Compound, Symmetry, Case, measured, Functional, Remark, Result
rock-salt lead telluride, Fm-3m, "(110) surface, slab thickness = 4.6 Å", PbTe (Fm-3m): electron affinity 4.7 eV, r2SCAN+rVV10, -, electron affinity 3.54 eV
orthorhombic barium hydride, -, "(100) surface, slab thickness = 9.9 Å", -, HSE06@PBE, -, electron affinity 1.65 eV
Ti4AlGeC2, P-6m2, "neutral Al vacancy, under -1.2% of biaxial strain in the (0001) plane (on the ordered crystal's own axes), 32-atom cell", -, LDA, -, density of states within about 0.4 eV of the Fermi level 0.530 states/eV per atom
hexagonal lutetium disilicide, -, -, -, PBE, -, density of states within about 0.2 eV of the Fermi level 0.550 states/eV per atom; mean Fermi velocity 6.943 10⁵ m/s
Heusler FeCo2In, -, "(110) surface, slab thickness = 8.3 Å", -, RPBE, -, net magnetic moment 1.31 μB per atom
N2 Nb1 Ta1, Pmm2, "C substitutional on N (next to 4 Nb and 2 Ta), 25% C-doped", -, PBEsol, -, density of states within about 0.4 eV of the Fermi level 0.337 states/eV per atom
rock-salt magnesium oxide, -, -, "formation enthalpy -3.11 eV/atom (powder, tabulated experimental enthalpy)", PW91, -, formation energy -2.76 eV per atom
InOCl (indium oxychloride), Pmmn, "nanosheet, 2 ML", -, PBEsol+D3, -, electron affinity 5.20 eV
Ge3 S7 Se3 Sn2, -, nanosheet, -, rSCAN, doubtful, electron affinity 5.63 eV
argutite (germania), -, "(101) surface, slab thickness = 7.2 Å", -, LDA, -, ionization potential 7.77 eV
Si3N4, I41/amd, "Al substituting for Si (6-fold site), 1 in 12", -, HSEsol, doubtful, net spin moment of the cell 0.996 μB
Be2 Cd1 Se1 Te3 Zn1, Cm, -, -, PET-OMat-S (machine-learned potential), -, formation energy -0.47 eV per atom